Calculated properties

compound, space group, functional, atomic volume [A^3/atom], experiment
MgSe2Zn, P-4m2, rev-vdW-DF2, 25, -
HfSe4Zr, I-4m2, MACE-MPA-0+D3(BJ) (machine-learned potential), 25, -
CuMgP, Pnma, PET-OMat-S (machine-learned potential), 15, -
INa3S, Pm-3m, r²SCAN, 29, -
Mo2N6Ta3W, P3, GGA-PBEsol, 11, -
ZnSnSb2, I-42d, PET-OMat-S (machine-learned potential), 33, -
O4SiSn, P2, GGA-PBE, 16, -
Ge6PbSi4Sn, Pm, r²SCAN, 24, -
monoclinic O3RbTa, -, SevenNet-l3i5 (machine-learned potential), 17, volume 16.53 Å³/atom (diffraction)
In2AlSb2As, P3m1, GGA-PBEsol, 30, -
orthorhombic GeSe, -, rev-vdW-DF2, 23, volume 22.91 Å³/atom (diffraction)
AuPt, P4/mmm, DFT-LDA, 16, -
Ga2InN3, Cmc21, GGA-PBEsol, 13, -
zinc-blende AlP, F-43m, GGA-PBEsol, 20, -
AlGaPSb, P2221, r²SCAN, 24, -
CoNiPd2Si8, Pmmm, GGA-PBEsol, 14, -
CdPbTe2, R-3m, r²SCAN+rVV10, 31, -
Al2GaInO8Zn2, C2/m, GGA-PBEsol, 10, -
Cr, Im-3m, GGA-PBEsol, 11, volume 11.99 Å³/atom (diffraction)
InN3Sc2, Immm, MACE-MPA-0 (machine-learned potential), 12, -
ZnZr2, Fmmm, PET-OMAD-S (machine-learned potential), 20, -
Mg2Zn2SnSiO8, Imm2, vdW-DF-cx, 11, -
La4Ru2MnFeSi4, I-42m, MACE-MPA-0 (machine-learned potential), 21, -
rhombohedral Al4C3, R-3m, SevenNet-l3i5 (machine-learned potential), 12, volume 11.42 Å³/atom (diffraction)
YSc2AlN4, R3m, MACE-MPA-0 (machine-learned potential), 12, -
Co5Fe, P-6m2, MEAM (force field), 11, -
FeSeTe, Pmn21, GGA-PBEsol, 18, -
AlAs2In4P3, R3m, PET-OMAD-S+D3(BJ) (machine-learned potential), 25, -
CdSe2Te2Zn3, Cmm2, GGA-PBE, 28, -
hcp Ag, P63/mmc, EAM (force field), 17, volume 17.81 Å³/atom (diffraction)
AsMo2P, Pmc21, PET-MAD-S 1.6 (machine-learned potential), 15, -
B6Nd, Pm-3m, GGA-PBEsol, 10, volume 10.05 Å³/atom (diffraction)